First-principles data

HSE06+D3 run on YAG (yttrium aluminium garnet) (Ia3̄d) (remark: the highest polar mode's) finished: zone-center TO phonon frequency = 814 cm-1
LC-ωPBE run on CsErTe₃Zn (Cmcm), on the r2SCAN+rVV10 structure (remark: 4f levels left out) finished: calculated Eg = 6.35 eV; vs measured: band gap = 2.12 eV (orthorhombic, approximate)
QSGW run on cristobalite-type boron orthophosphate (I4̄), on the r2SCAN structure finished: calculated minimum direct energy gap = 13.03 eV
BLYP run on full-Heusler Ni₂SnTi finished: a = 6.217 Å; vs measured: a = 6.09 Å (L2_1)
HSEsol run on cubic potassium trifluorocobaltate(II) finished: calculated Eg = 4.80 eV
LAK run on LaOs₂ (P6₃/mmc) finished: V/N = 20.0 Å³/atom; vs measured: LaOs2 (Fd-3m): volume = 19.29 Å³/atom (diffraction)
RPBE run on rock-salt lead monotelluride (remark: of the electrons alone, at long wavelengths) finished: index of refraction = 4.89, birefringence Δn = 0.000; vs measured: refractive index = 5.66 (at 10000 nm, 300 K)
PBE0 run on orthorhombic aluminium tungstate (remark: the highest of several in any direction) finished: νLO(Γ) = 1076 cm-1